Simulation summary

r2SCAN+SOC predicts that the (010) surface plane of Sr₂PdGe₂ (No. 12) (d_slab = 8.8 Å) (remark: doubtful: it includes the strain energy of another functional's geometry) has a surface energy of 0.85 J/m². r2SCAN+D3(BJ) gives BaBiSbO₄ (No. 12) an enthalpy of formation of -1.98 eV per atom. HSE06 gives a neutral Mn vacancy in BaMnCO3F2 (P63/m) (48-atom cell, from the pure elements) (remark: doubtful: it includes the strain energy of another functional's geometry) a defect formation enthalpy ΔHf of 4.67 eV. r2SCAN+D3(BJ) gives Rb₂AuCl (No. 166) a volume per atom of 37.9 Å^3/atom. r2SCAN gives In substituting for Mg in MgZn3S4 (I-42m) (1 in 4) a cell parameter a of 5.493 angstrom, a c-axis length of 10.97 angstrom, an average bond length at the dopant site (4 nearest neighbors) of 2.615 angstrom and a relative variation of the volume per atom of 2.038 %. vdW-DF2 gives W at the Mo position in cubic double perovskite Ba₂YMoO₆ (1 out of 4) (remark: doubtful: it includes the strain energy of another functional's geometry) a substitution energy E_sub of -0.59 eV. HSE12 gives the (100) surface plane of Al₃PAs₂ (No. 36) (d_slab = 11.9 Å) a calculated smallest valence-to-conduction band gap at the same k-point of 2.636 eV. In experiments on Ba2FeWO6 (I4/m), the ordered moment is 3.49 μB (for Fe, 10 K, neutron powder diffraction). r2SCAN+rVV10 gives Ba2FeWO6 (Fm-3m) an average DOS within approximately ±0.4 eV of the Fermi level of 0.243 states/eV per atom, a spin polarisation near the Fermi level of -99.71 % and a maximum local spin moment of 3.760 Bohr magnetons.